| crystal | space group | case | lab value | theory | remark | result |
|---|---|---|---|---|---|---|
| SnSi5 | I-4m2, no. 119 | (100) surface plane, 4.0 Å film, hydrogen-capped | - | HSE06@PBE | - | ionization energy 5.1 eV |
| Hf3ZrO8 | I-42m | Bi substituting for Hf (site 1 of 2), 1 in 6 | - | GGA-PBEsol | - | M_tot per cell 0.958 μB; largest single-site spin moment (m_max) 0.172 μB |
| InSbSTe2 | R3m, no. 160 | 2D sheet, 1 layer | - | PBEsol+D3(BJ) | - | cleavage energy 0.7 J/m² |
| ZrPtS2Se2 | - | I_S (next to 1 Pt and 2 Zr) in a sheet, 12.5% I | - | HSEsol | doubtful | calculated largest eigenvalue gap in the neighborhood of the Fermi level 0.841 eV |
| RuNbO4 | Cmmm, no. 65 | N_O (next to 2 Nb and 1 Ru), 1 in 16 | - | PW91 | - | DOS near EF (about ±0.4 eV) 0.616 states/eV per atom |
| MnCo2 | P-3m1, no. 164 | (0001) surface plane, 17.6 Å film | - | DFT-LDA | doubtful | average nearest-neighbor distance ⟨dNN⟩ 2.362 Å; geometric slab thickness excluding atomic radii 15.56 Å; shortest interatomic distance 2.336 Å |
| hexagonal diamond elemental silicon | P63/mmc, no. 194 | Ga_Si, 2.78% Ga | - | GGA-PBEsol | - | length of lattice vector a 3.829 Å; cell parameter along the c axis 6.359 Å; relative change in mean atomic volume 0.384 % |
| ordered Cd0.5Zn0.5Se0.25Te0.75 | R3m, no. 160 | (11-20) surface plane, 6.7 Å film | - | GGA-PBE | - | specific surface energy 0.2 J/m² |
| β-cobalt metal | - | - | Co (cubic close-packed (fcc), nanocrystalline, Fm-3m): ordered moment 1.8 μB (film, 21.6 nm, for Co, 300 K, SQUID magnetometry) | vdW-DF-cx | - | DOS near EF (about ±0.2 eV) 1.156 states/eV per atom; mean Fermi speed 3.713 10⁵ m/s; spin polarization near the Fermi level -72.27 %; largest single-site spin moment (m_max) 1.580 μB |
| Co2PtAl | Pmmm | (110) surface, 8.5 Å film | - | GGA-PBEsol | - | magnetic moment 0.7 μB/atom |
| brucite-type H2CdO2 | - | 2D sheet, 1 layer | H2CdO2 (P-3m1): band gap 4.45 eV (nanostructure, 40 nm, optical absorption) | PBE+D3(BJ) | - | calculated band gap Eg 2.3 eV |
| Ni3In2Bi2 | C2/m, no. 12 | (001) surface plane, 15.4 Å film | - | PET-OMat-S (machine-learned potential) | - | specific surface energy 0.7 J/m² |
| SrCaTe2 | P4/mmm | (110) surface, 19.4 Å film | - | HSE06@PBE | - | calculated band gap Eg 2.6 eV |
| AlB2-type TaB2 | P6/mmm | (11-20) surface, 6.2 Å film | bulk TaB2 (P6/mmm): band gap 0 eV (metallic, no gap) | GGA-PBEsol | - | calculated band gap Eg 0.0 eV |
| MgBrI | - | Te_I in a sheet, 1 in 12 | - | revPBE+D3(BJ) | doubtful | work function Φ 5.4 eV |
| ordered Sc0.5Al0.5N | P4/mmm, no. 123 | - | - | r²SCAN | - | volume 10 Å³ per atom |
| BiInSb2Te6 | Cm, no. 8 | 2D sheet, 1 layer | - | DFT-LDA | doubtful | ionization energy 5.4 eV |
| ordered KTa0.5Nb0.5O3 | I4mm, no. 107 | - | - | SevenNet-l3i5 (machine-learned potential) | - | volume 13 Å³ per atom |
| Au3Cd | Pm-3m, no. 221 | v_Au[0], 32-atom cell, Cd-rich | - | GGA-PBE | doubtful | defect formation energy 0.2 eV |
| CdZnSSe | P3m1 | - | Cd0.5Zn0.5S0.5Se0.5 (wurtzite, P63mc): band gap 2.43 eV (film, 300 K, optical transmission) | HSE | - | calculated largest eigenvalue gap in the neighborhood of the Fermi level 2.426 eV; calculated E_LUMO − E_HOMO 2.426 eV |
| BiSb3S3Te3 | Cm, no. 8 | 2D sheet, 1 layer | - | PBE+D3(BJ) | - | average nearest-neighbor distance ⟨dNN⟩ 2.682 Å; z_max − z_min of the atomic positions 7.437 Å; length of lattice vector a 4.012 Å; length of lattice vector b 14.38 Å |
| Be4CuCd | F-43m, no. 216 | v_Cu[0], 24-atom cell, from the pure elements | - | PBE+D3(BJ) | - | defect formation energy 1.2 eV |
| Au2InSnSb2 | R3m, no. 160 | (11-20) surface plane, 4.8 Å film | - | GGA-PBE | doubtful | DOS near EF (about ±0.2 eV) 0.539 states/eV per atom |
| B20 PtAl | P213, no. 198 | (001) surface plane, 12.2 Å film | - | SevenNet-0 (machine-learned potential) | - | specific surface energy 1.0 J/m² |